Computed values

DFT (r2SCAN) predicts that Ta4Nb3 (P6/mmm) (-1.2% biaxial strain in the (0001) plane) (remark: doubtful) has an energy relative to the unstrained cell of 4.757 meV/atom. DFT (r2SCAN) predicts that AlKTe2 (C2/c) (remark: without LO-TO splitting) has a highest zone-center phonon frequency of 355 cm⁻¹. GLLB-SC gives HfMgN2 (R-3m) (under an applied pressure of 2.5 GPa) a theoretical band gap of 2.7 eV. TASK predicts that ordered Hg0.5Cd0.5C2N2S2 (I-4) has a theoretical band gap of 3.3 eV. Experiment gives it a band gap of 3.27 eV. revPBE0 gives BeHgMnTe3 (Imm2) (remark: not the ground state) a lowest optical phonon at the zone centre (negative if imaginary) of 29.90 cm⁻¹. DFT (PBEsol) predicts that ZrNi2Zn3 (P6/mmm) (remark: without LO-TO splitting) has a highest zone-center phonon frequency of 344 cm⁻¹. AK13 predicts that B2NP (P-4m2) has a mean electron effective mass of 0.40 electron masses. DFT-LDA predicts that AgAlSr2 (Fm-3m) has a density of states within about 0.2 eV of the Fermi level of 0.750 states/eV per atom, a mean Fermi velocity of 4.236 10⁵ m/s, a shear modulus (Hill average) of 15.72 GPa, a Young's modulus (Hill average) of 41.26 GPa, an elastic constant C11 of 45.35 GPa and an elastic constant C12 of 32.25 GPa. hybrid DFT (HSE06) gives BCo2Ga2La (P4/mmm) (applied [100]–[001] shear of +1.12%) a theoretical band gap of 0.0 eV. DFT (r2SCAN) gives Pb3S2Se4Sn3 (C2) a lattice constant a of 7.388 Å, a lattice constant b of 12.98 Å, a lattice constant c of 7.386 Å, a density of 6.757 g/cm³, a mean distance to the nearest neighbour of 2.865 Å and a β of the conventional cell of 109.6 °. bond-order (force field) predicts that hexagonal zinc telluride (P63mc) ((10-10) in-plane biaxial strain of +1.5%, no out-of-plane cell relaxation) has an energy relative to the unstrained cell of 4.816 meV/atom and a mean in-plane stress, positive in tension of 1.757 GPa. mTASK gives ordered Sb2S0.5Se0.5Te2 (Cm) a hole mass (harmonic mean over directions) of 0.243 m_e.